{"formula": "As2TeSe2", "sg": "#12", "xc": "r2SCAN+rVV10", "lattice thermal conductivity along a at 300 K by the Boltzmann equation in r2SCAN [W/(m K)]": 0.62, "lattice thermal conductivity along b at 300 K by the Boltzmann equation in r2SCAN [W/(m K)]": 2.73, "lattice thermal conductivity along c at 300 K by the Boltzmann equation in r2SCAN [W/(m K)]": 0.83, "free path beyond which half of the heat is carried at 300 K by the Boltzmann equation in r2SCAN [nm]": 9.5, "mean lattice thermal conductivity with one isotope of each element at 300 K by the Boltzmann equation in r2SCAN [W/(m K)]": 1.39, "share of the heat-carrying phonons' scattering that is by four-phonon collisions at 300 K by the Boltzmann equation in r2SCAN [%]": 11.5}
{"formula": "BaSrMgSb2", "sg": "#36", "xc": "r2SCAN+rVV10", "lattice thermal conductivity along a at 300 K by the Boltzmann equation in r2SCAN [W/(m K)]": 2.57, "lattice thermal conductivity along b at 300 K by the Boltzmann equation in r2SCAN [W/(m K)]": 1.50, "lattice thermal conductivity along c at 300 K by the Boltzmann equation in r2SCAN [W/(m K)]": 1.69, "free path beyond which half of the heat is carried at 300 K by the Boltzmann equation in r2SCAN [nm]": 20.8, "mean lattice thermal conductivity with one isotope of each element at 300 K by the Boltzmann equation in r2SCAN [W/(m K)]": 1.94, "share of the heat-carrying phonons' scattering that is by four-phonon collisions at 300 K by the Boltzmann equation in r2SCAN [%]": 9.6}
{"formula": "MgAgAs-type HfNiSn", "xc": "r²SCAN", "lattice thermal conductivity along a at 300 K by the Boltzmann equation in r2SCAN [W/(m K)]": 19.07, "lattice thermal conductivity along b at 300 K by the Boltzmann equation in r2SCAN [W/(m K)]": 19.07, "lattice thermal conductivity along c at 300 K by the Boltzmann equation in r2SCAN [W/(m K)]": 19.07, "free path beyond which half of the heat is carried at 300 K by the Boltzmann equation in r2SCAN [nm]": 74.9, "mean lattice thermal conductivity with one isotope of each element at 300 K by the Boltzmann equation in r2SCAN [W/(m K)]": 19.98, "share of the heat-carrying phonons' scattering that is by four-phonon collisions at 300 K by the Boltzmann equation in r2SCAN [%]": 3.4, "lab value": "thermal conductivity 6.7 W/(m K) (300 K), thermal conductivity 7 W/(m K) (half-Heusler, MgAgAs type, 298 K)"}
{"formula": "ZnBeSe2", "sg": "#122", "xc": "r²SCAN", "lattice thermal conductivity along a at 300 K by the Boltzmann equation in r2SCAN [W/(m K)]": 17.72, "lattice thermal conductivity along b at 300 K by the Boltzmann equation in r2SCAN [W/(m K)]": 17.72, "lattice thermal conductivity along c at 300 K by the Boltzmann equation in r2SCAN [W/(m K)]": 18.11, "free path beyond which half of the heat is carried at 300 K by the Boltzmann equation in r2SCAN [nm]": 171.6, "mean lattice thermal conductivity with one isotope of each element at 300 K by the Boltzmann equation in r2SCAN [W/(m K)]": 19.12, "share of the heat-carrying phonons' scattering that is by four-phonon collisions at 300 K by the Boltzmann equation in r2SCAN [%]": 7.9}
{"formula": "YWN2", "sg": "#62", "xc": "r2SCAN+rVV10", "remark": "without scattering by electrons; metallic, and in good metals electrons carry most of the heat; the lattice part leaves out scattering by electrons, so may be too high", "lattice thermal conductivity along a at 300 K by the Boltzmann equation in r2SCAN [W/(m K)]": 19.54, "lattice thermal conductivity along b at 300 K by the Boltzmann equation in r2SCAN [W/(m K)]": 37.57, "lattice thermal conductivity along c at 300 K by the Boltzmann equation in r2SCAN [W/(m K)]": 18.70, "mean lattice thermal conductivity with one isotope of each element at 300 K by the Boltzmann equation in r2SCAN [W/(m K)]": 25.82, "lattice thermal conductivity in its best direction at 300 K by the Boltzmann equation in r2SCAN [W/(m K)]": 37.57}
{"formula": "YScV2O8", "sg": "I-4m2", "xc": "r²SCAN", "lattice thermal conductivity along a at 300 K by the Boltzmann equation in r2SCAN [W/(m K)]": 2.70, "lattice thermal conductivity along b at 300 K by the Boltzmann equation in r2SCAN [W/(m K)]": 2.70, "lattice thermal conductivity along c at 300 K by the Boltzmann equation in r2SCAN [W/(m K)]": 3.13, "free path beyond which half of the heat is carried at 300 K by the Boltzmann equation in r2SCAN [nm]": 4.8, "mean lattice thermal conductivity with one isotope of each element at 300 K by the Boltzmann equation in r2SCAN [W/(m K)]": 2.85, "share of the heat-carrying phonons' scattering that is by four-phonon collisions at 300 K by the Boltzmann equation in r2SCAN [%]": 16.0}
{"formula": "Cu2Al2TeSe3", "sg": "#5", "xc": "r2SCAN+rVV10", "lattice thermal conductivity along a at 300 K by the Boltzmann equation in r2SCAN [W/(m K)]": 6.58, "lattice thermal conductivity along b at 300 K by the Boltzmann equation in r2SCAN [W/(m K)]": 6.01, "lattice thermal conductivity along c at 300 K by the Boltzmann equation in r2SCAN [W/(m K)]": 6.39, "free path beyond which half of the heat is carried at 300 K by the Boltzmann equation in r2SCAN [nm]": 175.1, "mean lattice thermal conductivity with one isotope of each element at 300 K by the Boltzmann equation in r2SCAN [W/(m K)]": 6.35, "share of the heat-carrying phonons' scattering that is by four-phonon collisions in r2SCAN with dispersion forces at 300 K [%]": 15.3}
{"formula": "smithsonite (ZnCO3)", "sg": "#167", "xc": "r²SCAN", "lattice thermal conductivity along a at 300 K by the Boltzmann equation in r2SCAN [W/(m K)]": 5.16, "lattice thermal conductivity along b at 300 K by the Boltzmann equation in r2SCAN [W/(m K)]": 5.16, "lattice thermal conductivity along c at 300 K by the Boltzmann equation in r2SCAN [W/(m K)]": 5.47, "free path beyond which half of the heat is carried at 300 K by the Boltzmann equation in r2SCAN [nm]": 13.7, "mean lattice thermal conductivity with one isotope of each element at 300 K by the Boltzmann equation in r2SCAN [W/(m K)]": 5.34, "share of the heat-carrying phonons' scattering that is by four-phonon collisions at 300 K by the Boltzmann equation in r2SCAN [%]": 8.0, "lab value": "thermal conductivity 3.43 W/(m K) (polycrystal, 97% dense, 308 K, steady state), thermal conductivity 3.47 W/(m K) (polycrystal, 308 K, Birch-type apparatus on machined disks)"}
{"formula": "IrSb2", "sg": "#14", "xc": "r2SCAN+rVV10", "lattice thermal conductivity along a at 300 K by the Boltzmann equation in r2SCAN [W/(m K)]": 19.13, "lattice thermal conductivity along b at 300 K by the Boltzmann equation in r2SCAN [W/(m K)]": 21.00, "lattice thermal conductivity along c at 300 K by the Boltzmann equation in r2SCAN [W/(m K)]": 21.01, "free path beyond which half of the heat is carried at 300 K by the Boltzmann equation in r2SCAN [nm]": 107.9, "mean lattice thermal conductivity with one isotope of each element at 300 K by the Boltzmann equation in r2SCAN [W/(m K)]": 20.01, "share of the heat-carrying phonons' scattering that is by four-phonon collisions at 300 K by the Boltzmann equation in r2SCAN [%]": 3.4}
{"formula": "Ca4Bi2O9", "sg": "#165", "xc": "r2SCAN+rVV10", "lattice thermal conductivity along a at 300 K by the Boltzmann equation in r2SCAN [W/(m K)]": 6.45, "lattice thermal conductivity along b at 300 K by the Boltzmann equation in r2SCAN [W/(m K)]": 6.45, "lattice thermal conductivity along c at 300 K by the Boltzmann equation in r2SCAN [W/(m K)]": 5.63, "free path beyond which half of the heat is carried at 300 K by the Boltzmann equation in r2SCAN [nm]": 68.4, "mean lattice thermal conductivity with one isotope of each element at 300 K by the Boltzmann equation in r2SCAN [W/(m K)]": 6.22, "share of the heat-carrying phonons' scattering that is by four-phonon collisions at 300 K by the Boltzmann equation in r2SCAN [%]": 3.2}
{"formula": "Ca5VO6", "sg": "#12", "xc": "r²SCAN", "remark": "without scattering by spins", "lattice thermal conductivity along a at 300 K by the Boltzmann equation in r2SCAN [W/(m K)]": 17.66, "lattice thermal conductivity along b at 300 K by the Boltzmann equation in r2SCAN [W/(m K)]": 16.68, "lattice thermal conductivity along c at 300 K by the Boltzmann equation in r2SCAN [W/(m K)]": 17.93, "mean lattice thermal conductivity with one isotope of each element at 300 K by the Boltzmann equation in r2SCAN [W/(m K)]": 17.38, "lattice thermal conductivity in its best direction at 300 K by the Boltzmann equation in r2SCAN [W/(m K)]": 18.68}
{"formula": "Cu2CdSiTe2Se2", "sg": "Fmm2", "xc": "r²SCAN", "lattice thermal conductivity along a at 300 K by the Boltzmann equation in r2SCAN [W/(m K)]": 3.20, "lattice thermal conductivity along b at 300 K by the Boltzmann equation in r2SCAN [W/(m K)]": 3.35, "lattice thermal conductivity along c at 300 K by the Boltzmann equation in r2SCAN [W/(m K)]": 2.66, "free path beyond which half of the heat is carried at 300 K by the Boltzmann equation in r2SCAN [nm]": 106.7, "mean lattice thermal conductivity with one isotope of each element at 300 K by the Boltzmann equation in r2SCAN [W/(m K)]": 3.11, "share of the heat-carrying phonons' scattering that is by four-phonon collisions at 300 K by the Boltzmann equation in r2SCAN [%]": 14.4}